Calculated properties

At the PBEsol level, W₂Nb₅TiC₄ [Pm, no. 6] (uniaxially strained by -0.8% along [001]) shows a volume of 13.1 Å³ per atom.
At the LDA level, LiF shows a volume of 7.6 Å³ per atom. As measured, it has a volume of 8.17 Å³/atom (diffraction).
At the MACE-MPA-0 (machine-learned potential) level, PbZnSeTe [P3m1, no. 156] shows a volume of 34.0 Å³ per atom.
According to GFN1-xTB (tight binding), wurtzite AlAs [P6₃mc, no. 186] has a volume of 21.7 Å³ per atom. As measured, AlAs (F-43m) has a volume of 22.67 Å³/atom (diffraction).
According to Tersoff (force field), alpha-cristobalite SiO2 [P41212] has a volume of 15.3 Å³ per atom. Measurements on it find a volume of 14.11 Å³/atom (10 K, diffraction).
According to PET-OMat-S (machine-learned potential), AlInS₃ [P6₃/mmc, no. 194] has a volume of 21.1 Å³ per atom.
According to PBE, NaAsSSe [R3m] has a volume of 22.1 Å³ per atom.
According to PBE+U, Mo₂FeLiO₈ [P-1, no. 2] has a volume of 14.1 Å³ per atom. In the lab, Mo2FeLiO8 (P-1) shows a volume of 13.14 Å³/atom (173 K, diffraction).
According to PBE, Zn₂CdSe₃ [P3m1, no. 156] has a volume of 25.6 Å³ per atom.
According to LDA, NiSb [F-43m, no. 216] has a volume of 21.7 Å³ per atom. Experimentally, NiSb (P63/mmc) has a volume of 17.22 Å³/atom (diffraction).
At the MACE-MPA-0+D3(BJ) (machine-learned potential) level, TiZrS₂Se₂ [P3m1, no. 156] (biaxially strained by -3% in the (0001) plane) shows a volume of 20.7 Å³ per atom.
At the PBE level, NiMn₄P [Pccm, no. 49] shows a volume of 11.5 Å³ per atom.
According to PET-MAD-S 1.6 (machine-learned potential), YGaN2 [P3m1] has a volume of 14.9 Å³ per atom.
At the bond-order (force field) level, zinc-blende CdSe [F-43m, no. 216] (biaxially strained by +1% in the (001) plane) shows a volume of 27.8 Å³ per atom. In the lab, unstrained CdSe (P63mc) shows a volume of 28.05 Å³/atom (diffraction).
According to PBEsol, Fe₂LaBaO₆ [R32, no. 155] has a volume of 11.5 Å³ per atom.
According to PBEsol, Cd2STe [P3m1] (-0.75% biaxial strain in the (0001) plane) has a volume of 28.8 Å³ per atom.
According to PBE, Ru3Pt [Imm2] (+0.75% biaxial strain in the (001) plane) has a volume of 14.4 Å³ per atom.
According to LDA, Ge3Sn [P3m1] has a volume of 24.5 Å³ per atom.
According to PBE, GaIn₄P₂As₃ [Imm2, no. 44] has a volume of 27.1 Å³ per atom.
At the MEAM (force field) level, B2 AlPt [Pm-3m, no. 221] (biaxially strained by +1.5% in the (001) plane) shows a volume of 14.1 Å³ per atom.
At the PET-MAD-S 1.6 (machine-learned potential) level, AlCu₂Ag [R-3m, no. 166] (at 4 gigapascals) shows a volume of 13.1 Å³ per atom.
At the PET-OMAD-S (machine-learned potential) level, Pb2ZrHfO6 [R3m] (+0.8% uniaxial strain along [0001]) shows a volume of 14.4 Å³ per atom.
According to PBE, In2Al3Bi5 [R3m] has a volume of 35.8 Å³ per atom.
According to PBEsol, AlGaSbAs [R3m, no. 160] has a volume of 25.7 Å³ per atom.
According to PET-MAD-S 1.6 (machine-learned potential), AlScO₃ [R3c, no. 161] (biaxially strained by -1.6% in the (0001) plane) has a volume of 9.6 Å³ per atom. Experiment gives unstrained AlScO3 (Pnma) a volume of 9.30 Å³/atom (293 K, diffraction).
According to LDA, InBNSb [Cm, no. 8] (at 0.5 gigapascals) has a volume of 17.3 Å³ per atom.
At the PET-OMAD-S (machine-learned potential) level, 2H-AlCuO₂ (at 12 gigapascals) shows a volume of 9.3 Å³ per atom. Experiment gives AlCuO2 (P63/mmc) at ambient pressure a volume of 9.99 Å³/atom (diffraction).
At the PBEsol level, Bi2Sb2P3Br3 [Cm] shows a volume of 28.9 Å³ per atom.
At the MACE-MPA-0 (machine-learned potential) level, ordered Cd₀.₅Hg₀.₅Se [P-4m2, no. 115] shows a volume of 30.7 Å³ per atom.
According to PBE+U, Mn₃Li₅NaF₁₈ [C2, no. 5] has a volume of 11.6 Å³ per atom.
According to MACE-MPA-0 (machine-learned potential), Mn₃Ba₂As₂O₂ [I-4m2, no. 119] (uniaxially strained by -2% along [110]) has a volume of 20.9 Å³ per atom.
At the rev-vdW-DF2 level, Sc₆Se₂Te₇ [C2/m, no. 12] shows a volume of 28.6 Å³ per atom.